orthorhombic antiperovskite Ca3AsN | diffusion Monte Carlo on cohesion (with LDA's fixed nodes, against r²SCAN+rVV10) | DMC correction to the cohesive energy: -0.40 eV per atom
Li6AlSi (lithium aluminum silicide) (space group R-3m) | PBE | total magnetic moment per atom: 0.00 μB/atom
VCoAsTe (space group P3m1) | r²SCAN | magnetocrystalline anisotropy field from self-consistent r2SCAN calculations: 8.6 T | hardness parameter κ from self-consistent r2SCAN calculations: 2.93 | theoretical maximum BH product from self-consistent r2SCAN calculations: 50 kJ/m³ | magnetic polarization (J = μ_0M) from r2SCAN: 0.50 T
LaAuIn intermetallic (space group P63/mmc), spin polarisation off | PBE | cell volume per atom: 26.2 Å3/atom [experimental value: LaAuIn (P-62m): volume 24.79 Å³/atom (diffraction)]
AcGaN (actinium gallium nitride) (space group C2/m) | r²SCAN+rVV10 | density ρ: 8.28 g/cm³ | E_coh: 4.78 eV per atom | electronic DOS g(EF): 0.263 per eV per atom
PbBiO2I (space group Cmcm) | PBE | computed Eg^dir: 2.43 eV
ScAlC (scandium aluminum carbide) (space group Cmcm) | r²SCAN | density ρ: 3.27 g/cm³ | E_coh: 5.68 eV per atom | electronic DOS g(EF): 0.12 per eV per atom
LiCaAs (lithium calcium arsenide) (space group Pnma) | r²SCAN | total magnetic moment per atom: 0.00 μB/atom
Li2PtO3 (lithium platinum oxide) (space group C2/m) | r²SCAN+rVV10 | cell volume per atom: 9.2 Å3/atom
Na6CuPd2O6 (sodium copper palladium oxide) (space group Cmmm) | r²SCAN | density ρ: 3.31 g/cm³ | signed distance to the hull of all other phases (positive above): 77 meV/atom | E_coh: 3.53 eV per atom
AgO2 (silver oxide) (space group Pa-3) | PBE | bulk modulus K: 77 GPa
MgAuIn intermetallic (space group P-62m) | r²SCAN | density ρ: 9.21 g/cm³ | E_coh: 2.93 eV per atom | electronic DOS g(EF): 0.30 per eV per atom
TlRhTe2 (space group R-3m), no spin | r²SCAN | density ρ: 8.65 g/cm³ | E_coh: 3.38 eV per atom | electronic DOS g(EF): 0.541 per eV per atom
Hf2Zr2Zn3Ga intermetallic (space group Fmmm) | r²SCAN | density ρ: 9.23 g/cm³ | signed distance to the hull of all other phases (positive above): 79 meV/atom | E_coh: 4.24 eV per atom | electronic DOS g(EF): 0.54 per eV per atom
Mn3Sb2 (manganese antimonide) (space group P-4m2) | r²SCAN+rVV10 | density ρ: 5.39 g/cm³ | E_coh: 3.28 eV per atom
K2CuNiCl6 (potassium copper nickel chloride) (space group P21/c) | HSE06+D3 | total magnetic moment per atom: 0.00 μB/atom